Task: estimate the DFT (r2SCAN) result for a (11$\bar{2}$0) slab of NbFe$_6$Ge$_6$ (P6/mmm).
Answer: work function 4.15 eV

Task: estimate the AFQMC on the volume (against r2SCAN) result for Cs$_2$AgAlF$_6$ (Fm$\bar{3}$m).
Answer: correction by AFQMC to the volume -0.6 %

Q: What does derived from VASP (r2SCAN) and from the RPA on formation and cohesion (on r2SCAN's orbitals) give for Ti$_6$PdHg (Pm$\bar{3}$)?
A: The excess of the RPA's formation energy over the functional's is 0.028 eV per atom.

Q: What does r2SCAN+rVV10 give for 2H-gallium phosphide?
A: The relative energy of the rock-salt form is 454 meV per atom.

Q: What does DFT (r2SCAN) give for Th$_3$Co$_2$Tl$_2$ (Cmmm)?
A: The bulk modulus is 89 GPa.

Q: What does r2SCAN's bands and phonons, by Fröhlich's formula give for CdAlSbTe (R3m)?
A: The Fröhlich coupling α of the more strongly coupled carrier, with r2SCAN's phonons is 0.4.

In the lab, AgInS2 (I-42d) shows a volume of 24.16 Å³/atom (diffraction).
Task: estimate the r2SCAN+rVV10 result for chalcopyrite AgInS2 (I-42d).
Answer: volume 24.2 Å³/atom

Task: estimate the GW (G0W0@HSE06) result for HgGa$_2$Se$_3$ (P2$_1$/m).
Answer: theoretical band gap 2.74 eV

Task: estimate the hybrid DFT (HSE06) result for MgAl$_2$GeN$_4$ (I$\bar{4}$2m).
Answer: volume 11.0 Å³/atom

Q: What does DFT (r2SCAN) give for HfTaFe$_4$ (P$\bar{3}$m1)?
A: The formation energy is -0.16 eV/atom.

Q: What does a photovoltaic cell's simulation (drift-diffusion, with HSE06's gap and AMSET on r2SCAN's bands) give for TiSn7O16 (Immm)?
A: The cell efficiency under the laser at 405 nm is 0.00 %.

When Te (amorphous) is measured, the formation enthalpy is 2.7 kcal/mol, or 0.117 eV/atom (298 K, relative to crystalline Te).
Q: What does r2SCAN+rVV10 give for tellurium (I422)?
A: The formation energy is 0.19 eV/atom.

Task: estimate the DFT (r2SCAN) result for La$_5$Ag$_3$ (I4/mcm).
Answer: bulk modulus 43 GPa

Task: estimate the hybrid DFT (HSE06) result for β-carbon nitride.
Answer: theoretical band gap 4.87 eV

Q: What does hybrid DFT (HSE06) give for Ag2CdGeSe4 (Pc)?
A: The volume is 26.8 Å³/atom.

Q: What does r2SCAN+rVV10 give for MgHgSn2P4 (I-4)?
A: The net magnetic moment is 0.00 μB/atom.